HfCr2In (P4/mmm) by PBEsol+DMFT (remark: not the ground state) => largest lasting moment of a d shell in the paramagnet 2.816 μB, largest instantaneous moment of a d shell 3.265 μB
Mg3P2O8 (Cmce) by r2SCAN => formation energy -2.86 eV per atom; vs experiment: Mg3P2O8 (P21/c): formation enthalpy -3780 kJ/mol (powder, 298 K, tabulated thermochemical value)
cubic bismuth tin oxide, biaxially strained by -1% in the (110) plane by PBEsol => energy relative to the unstrained cell 2.622 meV/atom, mean in-plane stress, positive in tension -2.871 GPa
Be2Zn3S5 (R3m), at 5 GPa by PBEsol => electron effective mass 0.41 electron masses
SrCaFeGeO6 (I-4m2) by TM => density of states within about 0.4 eV of the Fermi level 0.246 states/eV per atom, spin polarisation near the Fermi level 1.01 %, largest spin moment on one atom 3.207 μB
PbTiS3 (Pm-3m) by PBEsol => reflectance at 589 nm 51.96 %, refractive index at 589 nm 2.974, extinction coefficient at 589 nm 2.995, refractive index at 193 nm 0.888, extinction coefficient at 193 nm 1.688
Cd4Zn2S3Te3 (P3m1) by SOGGA => volume 26.9 Å³ per atom
Ti5Fe4Rh (P4/mmm) by PBEsol => bulk modulus 207 GPa
Ti2WGe2 (P4/mbm) by r2SCAN => bulk modulus 177 GPa
In3Al3P2As4 (P3m1) by SevenNet-l3i5 (machine-learned potential) (remark: without LO-TO splitting) => highest zone-center phonon 385 cm⁻¹
CrNi6Sn (P4/mmm) by LDA => density of states within about 0.2 eV of the Fermi level 0.937 states/eV per atom, spin polarisation near the Fermi level 62.01 %, largest spin moment on one atom 1.447 μB
Ag4Al5 (P-1) by PBEsol => density of states within about 0.2 eV of the Fermi level 0.296 states/eV per atom
V2N (divanadium nitride) (P42/mnm) by r2SCAN => lattice constant a 4.708 Å, lattice constant c 2.857 Å, density 6.079 g/cm³, mean distance to the nearest neighbour 1.948 Å; vs experiment: V2N (P-31m): density 5.99 g/cm³ (specific gravity)
GeBr4 (tetrabromogermane) (I-42m), 4.5 GPa by r2SCAN+D3(BJ)-ATM => electron effective mass 0.71 electron masses
TiPd2O6 (P-31m), same cell size and shape as ZrPd2O6 by HSE06 => mean distance to the nearest neighbour 2.017 Å, mean distance from the Ti site to its 6 nearest neighbours 2.047 Å
W3MoO12 (Pmm2) by PBEsol => volume 13.9 Å³ per atom